Simulation summary

Calculations on CoPtCu$_5$ (R3m) (biaxially strained by +1.2% in the (0001) plane) with r2SCAN (remark: doubtful) yield an energy relative to the unstrained structure of 4.164 meV per atom.
With MACE-MPA-0 (machine-learned potential), we obtain for SrTaBiO$_6$ (P312) an arithmetic mean of the Voigt and Reuss shear moduli of 34.98 GPa, a modulus of elasticity (Hill average) of 91.15 GPa, a single-crystal elastic constant C11 of 182.8 GPa, a single-crystal elastic constant C12 of 98.52 GPa, a single-crystal elastic constant C13 of 41.09 GPa and a single-crystal elastic constant C33 of 72.86 GPa.
Calculations on Sn3Ge5 (P-43m) with SCAN yield a D(E) averaged from about 0.2 eV below to about 0.2 eV above E$_F$ of 0.051 states/eV per atom.
With LDA, we obtain for Au (Fm-3m) a V/N of 16.9 A^3/atom. Experiment gives it a volume of 16.96 Å³/atom (diffraction).
With MACE-MPA-0 (machine-learned potential), we obtain for NiPd$_8$In$_5$ (Amm2) a wavenumber of the lowest-lying optical phonon at the Brillouin zone centre (negative if imaginary) of 26.11 cm⁻¹.
Calculations on Cs$_2$ZnSnTeSe$_3$ (Cm) with PBE0 yield a computed E$_g$^dir of 3.155 eV.
With PET-OMat-S (machine-learned potential), we obtain for SrPd2ZnAl (I-4m2) (remark: without LO-TO splitting) a highest optical phonon frequency at Γ of 242 cm⁻¹.
With PBEsol, we obtain for Sc4CoAu2Ga (R-3m) a D(E) averaged from about 0.2 eV below to about 0.2 eV above E$_F$ of 0.660 states/eV per atom, an arithmetic mean of the Voigt and Reuss shear moduli of 37.50 GPa, a modulus of elasticity (Hill average) of 101.2 GPa, a single-crystal elastic constant C11 of 166.2 GPa, a single-crystal elastic constant C12 of 97.99 GPa and a single-crystal elastic constant C13 of 71.08 GPa.
With optB88-vdW, we obtain for MgGa2SnN4 (Pmm2) an average electron effective mass of 0.12 m0.
With r2SCAN, we obtain for Ti$_2$Rh (I4/mmm) a ΔE$_f$ of -0.68 eV atom⁻¹.
With SevenNet-l3i5 (machine-learned potential), we obtain for CeZnPb (P63/mmc) a bulk modulus B$_0$ of 46 GPa.
Calculations on TiMo$_2$TaS$_8$ (P$\bar{6}$m2) (+1.6% strain applied along the [1$\bar{1}$00] axis) with r²SCAN+D3(BJ) yield a V/N of 18.7 A^3/atom.